ThInSnSb (P2_1/m) | r2SCAN | atomic volume 28.8 A^3/atom
RbKPt (Pnma) | r2SCAN+rVV10 | atomic volume 32.7 A^3/atom
AlCrP2O2N4 (Pmc2_1) | r2SCAN | atomic volume 9.1 A^3/atom
RbReN2 (Fd-3m) | r2SCAN | atomic volume 19.7 A^3/atom
Cs2K3O (Immm) | PBEsol | atomic volume 58.4 A^3/atom
Hf3Co3SnSb2 (Imm2) | r2SCAN | atomic volume 18.4 A^3/atom
Cs3Cu5O4 (P21) | r2SCAN+U | atomic volume 23.0 A^3/atom [measured: Cs3Cu5O4 (P21/c): volume 23.04 Å³/atom (diffraction)]
NaPd3H (Amm2) | r2SCAN | atomic volume 13.2 A^3/atom
Nb4C3O2 (Cm) | r2SCAN | atomic volume 11.9 A^3/atom
LiBe2NOF6 (P3121) | r2SCAN+D3 | atomic volume 12.0 A^3/atom
KTlGa2Te3 (P2/m) | r2SCAN+rVV10 | atomic volume 33.5 A^3/atom
MgTaN2 (R-3m) | r2SCAN | atomic volume 10.3 A^3/atom
CaRhIr (Cmcm) | r2SCAN | atomic volume 17.6 A^3/atom
LaP3N6 (Pbca) | r2SCAN | atomic volume 13.3 A^3/atom
Ba2OS (Pmmn) | r2SCAN+rVV10 | atomic volume 27.7 A^3/atom
Li6CuB4O10 (P-1) | r2SCAN+U | atomic volume 9.4 A^3/atom [measured: Li6CuB4O10 (P1): volume 9.40 Å³/atom (153 K, diffraction)]